Simulation summary

Task: estimate the r2SCAN+rVV10 result for In1 O4 Pa1 (#141).
Answer: volume 12.3 Å³ per atom

Q: What does DFT (r2SCAN) give for the V_O^0 defect in Al1 Mg1 O4 Sc1 (#160) (at the O-rich extreme)?
A: The defect formation energy is 6.79 eV.

Task: estimate the r2SCAN+rVV10 result for Br8 Mg1 Sn3 (#166).
Answer: shear modulus 8 GPa and Young's modulus 20 GPa

Q: What does r2SCAN+rVV10 give for Mn1 Se4 Sn2 (#166)?
A: The largest atomic moment is 4.23 μB, the magnetisation is 0.00 T, the size of the spin polarisation at Fermi level is 0.00 % and the lead of parallel spins over the best other order is -9 meV per magnetic atom.

Task: estimate the DFT (r2SCAN) result for cubic ZrP2O7 (#205).
Answer: shear modulus 51 GPa and Young's modulus 136 GPa
Experiment gives it a shear modulus of 35 GPa (ceramic, about 96% dense, pressureless sintered) and a Young's modulus of 87 GPa (ceramic, about 96% dense, pressureless sintered).

Task: estimate the hybrid DFT (HSE06) result for In3 Ru1 (#136).
Answer: theoretical band gap 0.54 eV

Q: What does GW (G0W0 from r2SCAN) give for Ac1 Al1 O3 (#221) (start: r²SCAN)?
A: The theoretical band gap is 6.26 eV.

Task: estimate the DFT (r2SCAN) result for Al5 Ti3 (104) (#123).
Answer: surface energy 1.56 J/m²

Task: estimate the r2SCAN (on a learned potential's structures, which DFT didn't relax again where its forces were small, with any size correction from that potential's own relaxations) result for Ba1 O3 Sn2 (#15) (remark: here with no correction for the supercell's size).
Answer: migration barrier for interstitial Cu along the easiest path 0.961 eV

Q: What does DFT (r2SCAN) give for In2 K3 Te4 (#58)?
A: The bulk modulus is 16 GPa.

Task: estimate the r2SCANh result for As4 Be1 Cd1 Si2 (#82).
Answer: net moment 0.00 μB per atom

Q: What does DFT (r2SCAN) give for Ba1 F4 Zn1 (#36)?
A: The volume is 14.8 Å³ per atom.
In the lab, it shows a volume of 14.87 Å³/atom (200 K, diffraction).

Q: What does DFT (r2SCAN) give for Cr1 Si4 V1 (#3)?
A: The volume is 12.1 Å³ per atom.

Q: What does r2SCANh give for Al1 Ca16 Ge15 O48 (#2)?
A: The theoretical band gap is 0.00 eV.

Q: What does DFT (r2SCAN) give for Ag3 Ca3 Ga8 (#71)?
A: The energy of formation is -0.43 eV per atom.

Q: What does DFT (r2SCAN) give for Mo3 N2 (010) (#71)?
A: The work function is 4.48 eV.